Computed values

rhombohedral dibismuth tritelluride in R-3m, rhombohedral | LDA (remark: doubtful: the gap is so narrow that the bands may be crossed or inverted) | calculated band gap 0.12 eV; vs lab value: band gap = 0.13 eV (rhombohedral tetradymite, earlier experiments)
Ge3N4 in I-43d | GGA-PBEsol | calculated band gap 1.89 eV
cubic diamond (carbon), (1 1 1) surface, 6.2 Å film with H-terminated surfaces | LDA (VWN) | calculated band gap 2.99 eV; vs lab value: bulk C (diamond, Fd-3m): band gap = 5.6 eV
orthorhombic Al<sub>2</sub>PtCo in Pmc2<sub>1</sub>, orthorhombic, (0 1 0) surface, 10.3 Å thin film | LDA | calculated band gap 0.00 eV
trigonal ordered Sc<sub>0.5</sub>Ga<sub>0.5</sub>N in P3m1, trigonal | GGA-PBEsol | calculated band gap 2.18 eV
orthorhombic Ga<sub>5</sub>NP<sub>3</sub>As in Imm2, orthorhombic, (1 0 0) surface, 5.6 Å thin film | r²SCAN (remark: doubtful: the gap is so narrow that the bands may be crossed or inverted) | calculated band gap 0.11 eV
rhombohedral ZnSnSe<sub>2</sub> in R3m, rhombohedral | HSE03 | calculated band gap 0.66 eV
Si4GeC3 in P-43m | GGA-PBE | calculated band gap 0.00 eV
monoclinic ordered InSe<sub>0.5</sub>S<sub>0.5</sub> in Cm, monoclinic, two-dimensional structure, 2 layers thick | HSE06@PBE | calculated band gap 1.83 eV
MoGeSi in Cmcm, (001) surface, 11.6 Å film | PW91 | calculated band gap 0.00 eV
hexagonal gallium monosulfide in P-6m2, hexagonal | HSE06@PBE | calculated band gap 2.26 eV; vs lab value: GaS (β): band gap = 2.5 eV (indirect)
monoclinic AlGaInAs<sub>3</sub> in Cm, monoclinic, (0 1 0) surface, 8.2 Å thin film | HSE06@PBE | calculated band gap 1.74 eV
fergusonite YNbO4 in C2/c, (010) surface, 10.9 Å film | GGA-PBE | calculated band gap 3.37 eV; vs lab value: bulk YNbO4 (C2/c): band gap = 4.1 eV
Zr4CN3 in Cmmm | GGA-PBE | calculated band gap 0.00 eV
monoclinic Pb<sub>2</sub>Sn<sub>2</sub>MgSe<sub>3</sub>Te<sub>2</sub> in Cm, monoclinic | HSE06@PBE | calculated band gap 0.70 eV
GaSe in P-6m2, sheet, 2 layers | PBEsol+D3(BJ) | calculated band gap 1.44 eV; vs lab value: GaSe (trilayer, P-6m2): band gap = 2.3 eV (few layers, film, 3 layers, scanning tunnelling spectroscopy)
palladium, (110) slab, approximately 8 Å thick, with Cu on the outermost Pd sites | GGA-PBEsol | calculated band gap 0.00 eV
orthorhombic ordered W<sub>0.5</sub>Mo<sub>0.5</sub>O<sub>3</sub> in Pmc2<sub>1</sub>, orthorhombic | HSE06@PBE | calculated band gap 2.96 eV
orthorhombic PdPtGeSi in Pmn2<sub>1</sub>, orthorhombic, (1 0 0) surface, 3.6 Å thin film | r²SCAN | calculated band gap 0.00 eV
rhombohedral In<sub>2</sub>CN in R-3m, rhombohedral, (11-20) surface, 10.0 Å thin film | GGA-PBE | calculated band gap 0.00 eV
monoclinic Al<sub>3</sub>Rh<sub>2</sub>Ir in C2/m, monoclinic | GGA-PBEsol | calculated band gap 0.00 eV
ZrO2 in P42/nmc, (100) surface, 16.3 Å film | HSE06@PBE | calculated band gap 5.42 eV; vs lab value: bulk ZrO2 (tetragonal, P42/nmc): band gap = 5.8 eV
orthorhombic hafnium digermanide in Cmcm, orthorhombic | MS2 | calculated band gap 0.00 eV; vs lab value: band gap = 0 eV (a metal, no gap)
AlB<sub>2</sub>N<sub>3</sub>, two-dimensional structure | HSE | calculated band gap 4.84 eV